When WS2 (space group P63/mmc) (+3% biaxial strain in the (0001) plane, other dimensions held) is calculated with PBE+D3(BJ), the mean NN distance is 2.429 Å, the shortest W–neighbor distance in the first coordination shell is 2.429 Å and the longest center-to-vertex distance in the W coordination polyhedron is 2.429 Å.
When Au2Ag (space group P63/mmc) is calculated with PBEsol, the density of states within about 0.2 eV of the Fermi energy is 0.255 states/eV per atom.
We ran mBJ on SiGe (space group P3m1) (+1.5% biaxial strain in the (0001) plane, other dimensions held) and found that its calculated bandgap is 1.13 eV. As measured, Si0.5Ge0.5 (alloy, amorphous) has an optical gap of 1.45 eV (film, hydrogenated a-Si,Ge:H, about 50 at.% Ge, glow discharge, Tauc plot).
When ZnHgS₂ (space group R3m, no. 160) is calculated with PBE, the formation energy per atom is -0.43 eV/atom.
We ran rev-vdW-DF2 on CdI2-type FeBr2 (space group P-3m1) (on the lattice of CoBr2) and found that its density of states within about 0.2 eV of the Fermi energy is 0.942 states/eV per atom, its average vF is 1.231 10⁵ m/s, its spin polarisation of the electronic states near the Fermi level is -100 % and its largest local spin magnetic moment μ_spin is 3.450 μB. As measured, unstrained FeBr2 (P-3m1) has an ordered moment of 4.2 μB (for Fe, 4.2 K).
When CdPtH₆ (space group R-3, no. 148) is calculated with HSE06@PBE, the calculated bandgap is 1.69 eV.
We ran HSE06@PBE on SnTe (space group P63/mmc) and found that its calculated bandgap is 0.69 eV. As measured, SnTe (Fm-3m) has a band gap of 0.2 eV.
We ran MACE-MPA-0 (machine-learned potential) on TaNiGe (space group P4/nmm, no. 129) and found that its atomic volume is 15.7 Å3/atom.